First-principles data

## BaSnF6 in Fm-3m, -1.6% biaxial strain in the (111) plane
GW (G0W0@r²SCAN) results
computed electronic band gap: 10.46 eV

## orthorhombic MnFePtNi intermetallic in Pmmm, external pressure of 3 GPa
PBEsol results
computed electronic band gap: 0.00 eV

## rhombohedral KNaSr2Cl6 (potassium sodium strontium chloride) in R3, +0.75% [11-20] uniaxial strain
r²SCAN results
computed electronic band gap: 6.02 eV

## γ-Si3N4 in Fd-3m, +1.5% biaxial strain in the (111) plane
GFN1-xTB (tight binding) results
computed electronic band gap: 4.08 eV
experiment: unstrained Si3N4 (Fd-3m): band gap 5.05 eV

## monoclinic BaAl4Se7 (barium aluminum selenide) in C2/c
HSE12s results
computed electronic band gap: 2.76 eV

## Cd3Be5S4Se4 in P3m1
sX-LDA results
computed electronic band gap: 1.36 eV

## orthorhombic Zr6AlCrO2 (zirconium aluminum chromium oxide) in Amm2, external pressure of 8 GPa
r²SCAN+SOC results
computed electronic band gap: 0.00 eV

## trigonal InMnVH6 (indium manganese vanadium hydride) in P312
HSE06 results
remark: doubtful
computed electronic band gap: 0.95 eV

## AgBiSiSe4 in I-4
PBE0 results
computed electronic band gap: 2.17 eV

## tetragonal Cs2GeI4 in I4/mmm
HSE06 results
computed electronic band gap: 1.24 eV

## rhombohedral Ge4Si3 in R3m
HSE06 results
computed electronic band gap: 0.98 eV

## monoclinic Mg2Ta2O7 (magnesium tantalum oxide) in C2/m, -1.5% [100] uniaxial strain
DD-r²SCANH results
computed electronic band gap: 6.82 eV

## tetragonal Y2Co4Si3P in P4mm, spin-restricted
HSE06 results
computed electronic band gap: 0.00 eV

## monoclinic FeAuBi4 intermetallic in P2/m
PBEsol+DMFT results
computed electronic band gap: 0.00 eV

## monoclinic Be2Sn2P3Sb in C2
QSGW results
computed electronic band gap: 1.07 eV

## rhombohedral CdHg3Se2Te2 in R3m, external pressure of 2 GPa
HSE06 results
computed electronic band gap: 0.00 eV

## trigonal NaLiZnO2 (sodium lithium zinc oxide) in P3m1, under uniaxial strain of -3.6% in the [0001] direction, other dimensions fixed
HSEsol results
computed electronic band gap: 3.42 eV

## TiSnS2Se2 in Cm, -0.8% uniaxial strain along [010]
r²SCAN+D3(BJ) results
computed electronic band gap: 0.00 eV

## tetragonal oxygen (O) in P4_2/mnm, external pressure of 4 GPa
HSE06+D3 results
computed electronic band gap: 3.01 eV

## rhombohedral CsLaO2 (cesium lanthanum oxide) in R-3m
HSE06 results
computed electronic band gap: 3.91 eV

## monoclinic HfZrMo4O16 (hafnium zirconium molybdenum oxide) in C2, external pressure of 5 GPa
B3PW91 results
computed electronic band gap: 4.68 eV

## Mg3NbAu4 in P4/mmm, +2% biaxial strain in the (001) plane
HSE06 results
computed electronic band gap: 0.00 eV

## ZrMoSi in Pnma, +1.5% biaxial strain in the (001) plane, other dimensions held
r²SCAN results
computed electronic band gap: 0.00 eV

## monoclinic C8H2I4O4 in C2/m
rVV10 results
computed electronic band gap: 2.20 eV

## monoclinic Rb2LaSbTe3S in Pm
GW (G0W0@r²SCAN) results
computed electronic band gap: 2.19 eV

## monoclinic Ba2MnP2O8 in C2/m, (001) biaxial strain, ε = +0.8%
GAM results
computed electronic band gap: 1.01 eV

## hexagonal HgCu5 intermetallic in P-62m
BLYP results
computed electronic band gap: 0.00 eV

## orthorhombic silver metasilicate (Ag2SiO3) in P2_12_12_1, +1.6% [010] uniaxial strain
r²SCAN results
computed electronic band gap: 1.04 eV

## monoclinic RaN2 (radium nitride) in C2/c, (010) biaxial strain, ε = +0.75%
PBEsol results
computed electronic band gap: 0.00 eV

## orthorhombic Zr4RhCu intermetallic in Cmmm
LDA results
computed electronic band gap: 0.00 eV

## In5AsAlP7 in R3m
SG4 results
computed electronic band gap: 0.00 eV

## Na6H4ClF in C2/m
evGW0@r²SCAN results
computed electronic band gap: 7.02 eV